NbVO4 [I41md], -1.5% uniaxial strain along [001] | PET-OMat-S (machine-learned potential) | strain energy: 2.251 meV per atom | uniaxial tensile stress (negative in compression): -4.087 GPa
Cd1 Ga2 O6 Zn2 [R3m], on the lattice of CdZn2In2O6 | DFT (PBEsol) (remark: doubtful: the gap is so narrow that the bands may be inverted) | electron band mass: 0.08 m0
SnCdF4 [R-3m] | SevenNet-0 (machine-learned potential) | minimum optical phonon frequency ω_min at the Γ point (imaginary modes negative): 34.83 cm-1
Al3 Ga1 O6 [R-3] | MACE-MPA-0+D3(BJ) (machine-learned potential) | Hill shear modulus: 110.2 GPa | Young's modulus (Voigt–Reuss–Hill average): 276.5 GPa | elastic tensor component C11: 439.1 GPa | elastic tensor component C12: 138.0 GPa | elastic tensor component C13: 74.71 GPa | elastic tensor component C33: 287.9 GPa
Ba2 Cu5 S6 Y1 [C2/m], +1.5% biaxial strain in the (100) plane | MACE-MPA-0 (machine-learned potential) | strain energy: 3.071 meV per atom | average in-plane stress (σ_xx + σ_yy)/2 (tensile > 0): 1.548 GPa
Ga1 In1 Se2 [I222] | vdW-DF | volume: 29.3 Å³/atom
tausonite (SrTiO3), +2.4% uniaxial strain along [110], other dimensions held | DFT (PBE) | hole effective mass m_h* harmonically averaged over directions: 1.273 m0 | strain energy: 6.414 meV per atom | uniaxial tensile stress (negative in compression): 7.117 GPa
ScLaBiTiO6 [R3] | CHGNet 0.3.0 (machine-learned potential) | bulk modulus K: 92 GPa
BaPbLaPO6 [F-43m], +1% biaxial strain in the (001) plane | DFT (PBEsol) | volume: 13.6 Å³/atom
C3 Ge3 Si4 Sn2 [P3m1] | r2SCAN+rVV10 | density of states within about 0.4 eV of the Fermi energy: 0.162 states/eV per atom
As1 In1 N1 Sc1 [P3m1] | DFT-LDA | volume: 19.6 Å³/atom
rhombohedral WS2, at 3 GPa | PBE+D3(BJ) | unit-cell parameter a: 3.135 Å | cell length c: 17.51 Å | theoretical density: 8.288 g/cm^3 | ⟨d_NN⟩: 2.398 Å | minimum first-shell distance around S: 2.398 Å | largest S–ligand distance in the first coordination shell: 2.399 Å; vs experiment: WS2 (3R, R3m) at ambient pressure: a = 3.16, c = 18.45 Å, density = 7.73 g/cm³
grattarolaite (Fe3PO7) [R3m], -1.5% biaxial strain in the (0001) plane | PET-OMat-S (machine-learned potential) (remark: not the ground state) | strain energy: 2.811 meV per atom | average in-plane stress (σ_xx + σ_yy)/2 (tensile > 0): -2.509 GPa
rhombohedral Al4C3 [R-3m], +1.6% biaxial strain in the (0001) plane | PET-OMat-S (machine-learned potential) | strain energy: 7.311 meV per atom | average in-plane stress (σ_xx + σ_yy)/2 (tensile > 0): 6.085 GPa
In1 N1 | GFN1-xTB (tight binding) | volume: 17.4 Å³/atom; vs experiment: volume = 15.39 Å³/atom (diffraction)
Hf2 O8 Ti1 V1 [P2/m] | LAK | maximum atom-resolved spin moment: 1.027 μB